| formula | space group | functional | remark | energy of formation [eV per atom] | lab value |
|---|---|---|---|---|---|
| NbCuCs2Se4 | Fddd | vdW-DF2 | - | -1.10 | - |
| lithium thiogermanate | Pnma | B3LYP | - | -1.26 | - |
| WOCl4 | I4 | PBE | - | -1.24 | formation enthalpy -161.7 kcal/mol |
| CdI2-type palladium ditelluride | - | MS2 | - | -0.40 | formation enthalpy -75.75 kJ/mol (298.15 K, solution calorimetry) |
| NiSc | Pm-3m | r2SCAN | - | -0.47 | formation enthalpy -89.3 kJ/mol, or -0.463 eV per atom (give or take 0.024, by direct synthesis calorimetry) |
| α-bismuth triborate | - | optB86b-vdW | - | -2.25 | - |
| nickel phosphorus trisulfide | C2/m | LDA | - | -0.30 | - |
| monoclinic europium phosphate | - | r2SCAN0 | - | -3.07 | formation enthalpy -1870 kJ/mol, or -3.231 eV/atom (powder, 298 K, oxide melt solution calorimetry) |
| NaCl-type barium oxide | - | MS2 | - | -2.60 | formation enthalpy -553.5 kJ/mol (NaCl type, 298 K) |
| palladium(II) selenide | P42/mbc | revPBE | - | -0.29 | - |
| cotunnite-type calcium hydride | Pnma | r2SCAN | - | -0.67 | formation enthalpy -181.5 kJ/mol, or -0.627 eV/atom (orthorhombic) |
| TaTl3S4 | I-43m | r2SCAN, corrected for spin-orbit coupling | - | -0.76 | - |
| chalcopyrite zinc germanium phosphide | - | r2SCAN | - | -0.29 | formation enthalpy -96.7 kJ/mol |
| C15 Cu2Mg | - | revTPSS | - | -0.10 | formation enthalpy -38.09 kJ/mol, or -0.1316 eV/atom (calorimetry) |
| NaSc(SeO3)2 | Pnma | rVV10 | - | -1.84 | - |
| nine-layer rhombohedral barium ruthenate | - | vdW-DF3-opt2 | - | -2.04 | - |
| jadarite LiNaHSiB3O8 | - | rVV10 | - | -2.44 | - |
| CdI2-type magnesium iodide | P-3m1 | optB86b-vdW | - | -1.09 | formation enthalpy -364.1 kJ/mol (quoted from a thermochemical compilation) |
| hashemite (barium chromate) | - | SCAN | - | -2.62 | formation enthalpy -1446 kJ/mol, or -2.4978 eV/atom (298 K) |
| antifluorite potassium oxide | - | BEEF-vdW, with its ensemble's spread | - | -1.07 | formation enthalpy -361.5 kJ/mol (298 K) |
| Tl6SI4 | P4/mnc | PBE | - | -0.59 | formation enthalpy -595.1 kJ/mol (298 K, EMF) |
| cubic Laves phase cerium dialuminide | - | rev-vdW-DF2 | - | -0.45 | formation enthalpy -150 kJ/mol (powder, 300 K, direct isoperibol calorimetry) |
| B2 CoTi | Pm-3m | HSEsol | - | -0.46 | formation enthalpy -82.6 kJ/mol, or -0.428 eV/atom (298 K, direct synthesis calorimetry) |
| wurtzite ZnS | P63mc | LAK | - | -1.08 | ZnS (F-43m): formation enthalpy -205.98 kJ/mol, or -1.0674 eV/atom (298 K, more stable of two crystalline forms) |
| apatite calcium fluoride phosphate | - | LDA | - | -3.36 | formation enthalpy -13843 kJ/mol for Ca10(PO4)6F2 (apatite) |
| RbCuZrSe3 | Cmcm | vdW-DF3-opt2 | - | -1.16 | - |
| SnGeS3 | P21/c | revPBE | it relaxed far from the starting structure | -0.38 | - |
| cadmium telluride | - | r2SCAN | - | -0.57 | formation enthalpy -92.5 kJ/mol (single crystal, 298 K) |
| V2CAs | P63/mmc | rev-vdW-DF2 | - | -0.59 | - |
| cubic Laves phase LaAl2 | Fd-3m | PBE0 | - | -0.59 | formation enthalpy -36 kcal/mol (298 K) |
| D022 niobium trialuminide | I4/mmm | revPBE+D3 | - | -0.44 | - |
| lanthanum tritelluride | Cmcm | r2SCAN+D3 | - | -1.26 | - |